DFT results

crystal  symmetry  case  method  atomic volume [A^3/atom]  expt.
Pd4Cu3Ge  I4/mmm  +2.4% biaxial strain in the (001) plane  MACE-MPA-0 (machine-learned potential)  14.1  -
Y3GaO6  Cmc21  +1% biaxial strain in the (001) plane  PBEsol  13.2  -
Mg₄CdSeTe₄  Imm2  -  SevenNet-l3i5 (machine-learned potential)  33.4  -
CdHg7S5Se3  P3m1  -  Stillinger-Weber (force field)  26.2  -
Al₄NP₂Sb  Pm  Pm ordering, 46% unlike pairs  PET-OMAD-S (machine-learned potential)  19.1  -
Ni₃In₂ intermetallic  P-3m1  -  r²SCAN  15.5  -
TiPd₂Ag₄ intermetallic  C2/m  under an applied pressure of 10 GPa  r²SCAN  15.3  -
C10H12N2O8S2  P-1  at 0.5 GPa  rVV10  10.0  C10H12N2O8S2 (P-1) at ambient pressure: volume = 10.53 Å³/atom (diffraction)
lead telluride (PbTe₂)  Pa-3  -  PET-OMat-S (machine-learned potential)  39.4  -
AgInSn  F-43m  -  WC  25.1  -
lanthanum yttrium oxide (LaY₂O₄)  Cmcm  -0.75% biaxial strain parallel to (001)  MACE-MPA-0 (machine-learned potential)  15.0  -
Y₃Ru₂Al intermetallic  P4/mmm  -  HSE06  20.9  -
Sn₃C₆Si₅  R3m  -  r²SCAN  14.9  -
In3GaAs3Sb  Amm2  -  r²SCAN  28.6  -
manganese cobalt boride (Mn₂Co₂₁B₆)  Fm-3m  under an applied pressure of 1.5 GPa  PBEsol  9.3  -
tungsten sulfide (WS₂)  P-6m2  -  rVV10  20.1  WS2 (R3m): volume = 17.74 Å³/atom (diffraction)